DFT results

We ran HSE06 on CrBr2 [C2/m] (at 3 GPa) (remark: not the ground state) and found that its highest spin magnetic moment among all atomic sites is 3.568 Bohr magnetons.

We ran PBEsol on InAl₂Sb₃ [P3m1] and found that its incompressibility is 50 GPa.

We ran PBE+D3(BJ) on gallium(II) sulfide [R3m] and found that its lattice parameter a is 3.588 Å, its cell parameter along the c axis is 23.02 Å, its density is 3.950 g/cc, its average nearest-neighbour interatomic distance is 2.341 Å, its distance from sulfur to the closest atom in its first coordination shell is 2.340 Å and its largest S–ligand distance in the first coordination shell is 2.341 Å. As measured, it has a = 3.601, c = 23.38 Å (3-layer polytype, powder, X-ray diffraction). As measured, GaS (P63/mmc) has a density of 3.86 g/cm³ (298 K).

We ran r²SCAN on SrGeTeS₆ [P312] and found that its formation enthalpy is -0.47 eV/atom.

When TiWAl2 [Cmmm] is calculated with PBE, the density of states within about 0.2 eV of the Fermi energy is 0.539 states/eV per atom and the mean Fermi velocity ⟨vF⟩ is 4.244 10⁵ m/s.

We ran PBE on Sc₃InN₄ [P4/mmm] and found that its calculated band gap is 0.32 eV.

When TiRuIrAl [P4mm] (+1% uniaxial strain parallel to [110]) is calculated with PET-OMat-S (machine-learned potential), the lowest Γ-point phonon frequency excluding acoustic modes (imaginary reported as negative) is 134.2 cm^-1.

We ran r2SCAN+D4+SOC on delta-HAlO₂ [Pmn2₁] and found that its isotropic shear modulus μ (Hill approximation) is 151.9 GPa, its E_VRH is 355.1 GPa, its ν (Hill average) is 0.169, its isotropic aggregate VP is 10.35 km s⁻¹ and its isotropic aggregate VS is 6.531 km s⁻¹. As measured, it has a shear modulus of 145.2 GPa (single crystal, Brillouin scattering), a longitudinal speed of sound of 10.04 km/s (single crystal, 295 K, Brillouin scattering) and a transverse speed of sound of 6.41 km/s (single crystal, 295 K, Brillouin scattering).

When beryllium [P6₃/mmc] (biaxially strained by +1.6% in the (0001) plane) is calculated with r2SCAN+rVV10 (remark: without LO-TO splitting), the highest optical phonon frequency at Γ is 706 cm^-1.

We ran rev-vdW-DF2 on Al₄C₂Ge [R3m] and found that its volume per atom is 14.5 A^3/atom.

When Li₄FeF₇ [F4̄3m] is calculated with PBEsol (remark: doubtful), the hole effective mass mh* harmonically averaged over directions is 5.611 m_e.

We ran PBEsol+D3(BJ) on AuCuSn₂ [P3̄m1] (biaxially strained by +3% in the (0001) plane) and found that its density of states within about 0.4 eV of the Fermi energy is 0.357 states/eV per atom.

We ran PBE on CuCrSnS₄ [Imma] and found that its calculated band gap is 0.00 eV. Experiment gives CuCrSnS4 (cubic, Fd-3m) a band gap of 0.9 eV.

When NaAg4Sb2 [R-3m] is calculated with PBE, the volume per atom is 23.3 A^3/atom.

We ran AM05 on magnesium silicon phosphide [Pna2₁] (remark: doubtful: it includes the strain energy of another functional's geometry) and found that its formation enthalpy is -0.37 eV/atom.

We ran r²SCAN on Cs₄Si₃Se₃ [Fmm2] and found that its formation enthalpy is -0.60 eV/atom.

When CsCu₂Cl₃ [Cmcm] (biaxially strained by +4.5% in the (001) plane) is calculated with GLLB-SC, the hole effective mass mh* harmonically averaged over directions is 3.713 m_e.

When TaPtS₄ [P2/m] (at p = 1 GPa) is calculated with r2SCAN+D3(BJ), the lattice parameter a is 5.547 Å, the lattice parameter b is 3.499 Å, the cell parameter along the c axis is 5.981 Å, the density is 7.213 g/cc, the average nearest-neighbour interatomic distance is 2.418 Å and the distance from tantalum to the closest atom in its first coordination shell is 2.427 Å.

When WReS₄ [P6̄m2] is calculated with r²SCAN, the density of states within about 0.2 eV of the Fermi energy is 0.583 states/eV per atom.

When HfZrN₂ [P4/mmm] is calculated with PBE, the density of states within about 0.2 eV of the Fermi energy is 0.320 states/eV per atom and the mean Fermi velocity ⟨vF⟩ is 9.806 10⁵ m/s.

When TaGaAs [C2] is calculated with r²SCAN, the density of states within about 0.2 eV of the Fermi energy is 0.396 states/eV per atom.

When zinc-blende ZnS [F-43m] (-3.6% biaxial strain in the (001) plane) is calculated with PET-OMat-S (machine-learned potential) (remark: without LO-TO splitting), the highest optical phonon frequency at Γ is 281 cm^-1. Measurements on unstrained ZnS (F-43m) find a highest zone-centre phonon of 277 cm⁻¹ (Raman scattering at room temperature).

We ran PBE on IrNiCu [P3m1] and found that its net spin moment is 0.22 μ_B/atom.

We ran PBE on GaAlSb₂ [P3m1] (biaxially strained by -4.5% in the (112̄0) plane) (remark: doubtful: the gap is so narrow that the bands may be crossed or inverted) and found that its calculated band gap is 0.05 eV.